Simulation summary

DFT-r2SCAN gives LaScSiO [P4/nmm] a magnetic moment of 0.00 μB/atom. Boltzmann equation in r²SCAN gives NaGaSi7P2 [P21/m] (temperature: 300) a mean lattice thermal conductivity at 300 K by the Boltzmann equation in r2SCAN of 8.21 W/(m K), a lattice thermal conductivity in r2SCAN at 300 K in the worst direction of 2.24 W/(m K), a ratio of the lattice thermal conductivity in r2SCAN at 300 K in the best direction to that in the worst of 5.8, a mean width of the phonons, as a share of their frequency, in r2SCAN at 300 K of 0.8 % and a share of the lattice thermal conductivity that is tunnelling between modes at 300 K by the Boltzmann equation in r2SCAN of 3.38 %. DFT-r2SCAN gives the (11-20) surface plane of wurtzite MgS a surface energy of 0.65 J/m2. G0W0@HSE06 predicts that half-Heusler LiAlGe (start: HSE06) has a least direct gap by G0W0 from HSE06 of 2.35 eV and an excess of the least direct gap over the band gap by G0W0 from HSE06 of 1.61 eV. G0W0 with the Bethe-Salpeter equation (from r²SCAN) predicts that ordered Sn0.5Si0.5F3 [R-3m] has an energy of the lowest direct exciton by G0W0 and the Bethe-Salpeter equation of 7.65 eV and a calculated binding energy of the exciton that the optical gap counts of 1.06 eV. r²SCAN, Reuss's bound at 300 K gives BeGaBO4 [R-3] a Reuss bulk modulus at 300 K by r2SCAN of 184.7 GPa. DFT-r2SCAN gives LuAlO3 [P63cm] a density of 7.43 g/cm³, an energy above competing phases of 62 meV/atom and a cohesive energy of 6.84 eV/atom. When LuAlO3 (perovskite, Pnma) is measured, the density is 8.34 g/cm³ (single crystal). r²SCAN+U gives Ba4SrZnW2O12 [R-3] a density of 7.10 g/cm³. r²SCAN+U predicts that LaCu4Ti2TaO12 [P-1] has a calculated least direct gap of 1.37 eV. DFT-r2SCAN predicts that the (100) surface plane of Ca6RuBi2 [P21/c] has a surface energy of 0.58 J/m2. Boltzmann equation in PET-MAD, on a structure that the potential relaxed and DFT didn't predicts that AlTaO4 [C2/m] (temperature: 300) has a share of the lattice thermal conductivity that is tunnelling between modes at 300 K by the Boltzmann equation in a learned potential of 2.02 %, a share of the heat-carrying phonons' scattering that is by four-phonon collisions at 300 K by the Boltzmann equation in a learned potential of 3.2 %, a free path beyond which half of the heat is carried at 300 K by the Boltzmann equation in a learned potential of 67.6 nm, a lattice thermal conductivity along a at 300 K by the Boltzmann equation in a learned potential of 12.98 W/(m K), a lattice thermal conductivity along b at 300 K by the Boltzmann equation in a learned potential of 21.44 W/(m K) and a lattice thermal conductivity along c at 300 K by the Boltzmann equation in a learned potential of 13.47 W/(m K). Experimentally, it has a thermal conductivity of 3.9 W/(m K) (polycrystal, 94.5% dense, 298 K, laser flash with DSC heat capacity). DFT-r2SCAN predicts that GeSi2O6 [P43212] (remark: without LO-TO splitting) has a highest zone-center phonon of 1203 cm-1. DFT-r2SCAN predicts that YZr5N6 [C2/m] has a volume of 12.4 Å³/atom. DFT-r2SCAN predicts that the (100) surface of La8BiS7 [Fm-3m] has a surface energy of 0.59 J/m2. phonons at Γ and the response to a field (r²SCAN) gives TiO2(B) [C2/m] (temperature: 300, bands: hse06, carriers: holes, doping: 19) a static permittivity, as AMSET was given it of 30.0 and a polar phonon's effective energy of 88 meV. r²SCAN+rVV10 gives Li3YSb2 [P-3m1] a volume of 21.1 Å³/atom.